Simulation summary

## CsCl-type GaRu
DFT (r2SCAN) results
volume per atom: 13 Å³/atom
expt.: volume 13.64 Å³/atom (diffraction)

## SiTe6Zn4 (C222)
r2SCAN+rVV10 results
volume per atom: 29 Å³/atom

## CeMo6Zr2 (P-3m1)
DFT (PBE) results
volume per atom: 19 Å³/atom

## C40 Si2Ta
DFT (r2SCAN) results
volume per atom: 14 Å³/atom
expt.: volume 14.47 Å³/atom (diffraction)